tetradymite Bi2Te2S (R-3m): theory against experiment

Volume
- calculated, r²SCAN: 33.31 Å³/atom
- calculated, GGA-PBE: 34.23 Å³/atom
- measured: 32.29 Å³/atom (diffraction)
- measured: 32.48 Å³/atom (diffraction)

Density
- calculated, r²SCAN: 7.03 g/cm³
- calculated, GGA-PBE: 6.84 g/cm³
- measured: 7.332 g/cm³ (tetradymite, natural mineral)

Band gap
- calculated, GGA-PBE: 0.66 eV
- calculated, HSE: 1.00 eV
- calculated, r²SCAN: 0.82 eV
- measured: 0.22 eV (polycrystal, from the Seebeck coefficient against temperature)